3R-AgInO2, uniaxial strain ε = -2.4% along [1-100] by HSE06 => calculated minimum vertical band gap 2.510 eV, strain-induced change in total energy 3.931 meV/atom, tension-positive uniaxial stress -3.530 GPa [experiment: unstrained AgInO2 (3-layer polytype, R-3m): smallest direct gap 3.0 eV (powder, diffuse reflectance)]
WO3 (Pbcm), +0.75% uniaxial strain along [100] by HSE06 => calculated energy gap 2.62 eV [experiment: unstrained WO3 (P21/c): band gap 2.6 eV (bulk)]
In3AlN2P2 (Amm2) by PET-OMAD-S (machine-learned potential) => formation energy per atom -0.14 eV/atom
triclinic CaGe2O5, (100) plane strained biaxially by +1% by r²SCAN+D3(BJ)-ATM => volume per atom 11.4 Å³/atom [experiment: unstrained CaGe2O5 (P-1): volume 11.35 Å³/atom (diffraction)]